Simulation summary

TaVO2(PO4)2 (No. 85); DFT-r2SCAN; volume per atom 11.5 A^3/atom
ErClF2 (No. 136); DFT-r2SCAN (remark: 4f levels left out); computed VBM–CBM gap 6.36 eV
YAlO3 (Imma), (001) surface; DFT-r2SCAN; E_surf 1.81 J/m^2
CuInSe2, doped with 10^18 cm⁻³ Li, grown at 600 °C with anion share 0.4 and copper share 0.8; VASP (PBEsol) (remark: a lower limit); common logarithm of the solubility per cubic centimeter 21.50
BN: monolayer hexagonal BN with 1 C, 1 N and 1 H added, structure 6bc74e; our DFT code (PBEsol); E_rel (start = 0) -0.65 eV
knock-on displacement of In in AlP at a strain of −1%; VASP (LDA); minimum incident electron energy to displace an atom 476 keV; formation energy of the Frenkel defect 6.33 eV; barrier to recombination 0.478 eV; relaxation volume per defect pair -6.01 Å^3
FeSi (Pm-3m); DFT-PBE; total magnetic moment per atom 0.00 Bohr magnetons per atom; vs experimental value: FeSi (phase not stated): saturation moment per atom = 0.1 μB (5 K, disordered alloy, per Fe atom, magnetisation measurements)
LaPtAl2 (No. 63), (010) face; RPBE; RPBE adsorption energy of N -1.71 eV
LaRhIn (P-62m), (11-21) surface; PET-MAD, on structures that it relaxed and DFT didn't (remark: on the LaRh side of (11−21), nearest to Rh); activation energy for dissociative chemisorption of N2(g) (ML potential energies and geometries) 0.13 eV; dissociation barrier of adsorbed N2 (MLIP, on MLIP-relaxed structures) 0.67 eV; ETS for N2 dissociation (relaxed and evaluated with an ML potential) 0.13 eV; MLIP energy of adjacent coadsorbed N2 fragments (MLIP-relaxed structures) -1.05 eV
fergusonite-type NdTaO4; PET-OMat corrected by r2SCAN, by classical dynamics; Arrhenius barrier E_act for O diffusion at a vacancy fraction of 2% on O sites, by MD with a DFT-corrected force field 0.56 eV; log₁₀ Dtr of O (or upper bound) at 1200 K for a vacancy fraction of 2% on its sublattice (classical MD, DFT-corrected potential) -7.06 cm²/s; log₁₀ of the 1200 K O ionic conductivity σ (O vacancy fraction 2%, may be an upper limit) -1.68 log₁₀ of S/cm
anti-Ruddlesden-Popper Ba4Bi2O, (001) face; HSE06, with the vacuum from r2SCAN+rVV10; HSE06 ionization potential of the most stable surface 3.66 eV; electron affinity (EA) from the HSE06 hybrid functional 2.61 eV
Cs2Cu(SH)S (No. 12); r2SCAN+rVV10; volume per atom 31.1 A^3/atom
Li2PdSi3 (No. 194), H interstitial; DFT-r2SCAN; Eb of one added H atom -0.97 eV; relaxation volume Ω_rel of an interstitial hydrogen atom 4.9 Å^3; change in total magnetization of the cell upon insertion of one H atom 0.00 Bohr magnetons
Hf9Pb4C6 (No. 164); r2SCAN+rVV10; total magnetic moment per atom 0.00 Bohr magnetons per atom
Cs2SnBr2Cl4 (No. 139); DFT-HSE06; computed smallest valence-to-conduction band separation at the same k-point 3.15 eV
rock-salt BaS (Fm-3m); DFT-r2SCAN; volume per atom 33.2 A^3/atom; vs experimental value: volume = 32.58 Å³/atom (diffraction)
FeBrCl (No. 17); DFT-r2SCAN; largest atomic magnetic moment 3.36 Bohr magnetons; volume magnetization μ0M 0.00 T; ferromagnetic stabilization energy relative to the lowest competing magnetic order -25 meV per magnetic atom
Fe2AlSi3 (No. 129), (001) face; RPBE (remark: on (001), nearest to Al and Si); RPBE energy of H2 fragments coadsorbed on neighboring sites -1.11 eV
InGaS3 (P-3m1); DFT-HSE06; computed VBM–CBM gap 1.67 eV; vs experimental value: InGaS3 (P61): band gap = 2.73 eV (imaging spectroscopic ellipsometry)
Ge, doped with 10^20.48 cm⁻³ Ga, grown at 900 °C; our DFT code (r2SCAN) (remark: in holes, at the solubility limit); log₁₀(doping limit/cm⁻³) 20.94
BiCdSe2Br (Pnma), (101) surface; r2SCAN+rVV10; semilocal EA 4.18 eV; ionisation energy I at the semilocal level 6.10 eV
VRh (Cmmm); DFT-r2SCAN; formation energy per atom -0.44 eV/atom
Tl2ThF6 (P-62m); DFT-r2SCAN; total magnetic moment per atom 0.00 Bohr magnetons per atom
alpha-Ta2C (P-3m1); DFT-r2SCAN; formation energy per atom -0.70 eV/atom; vs experimental value: formation enthalpy = -47.2 kcal/mol (298 K)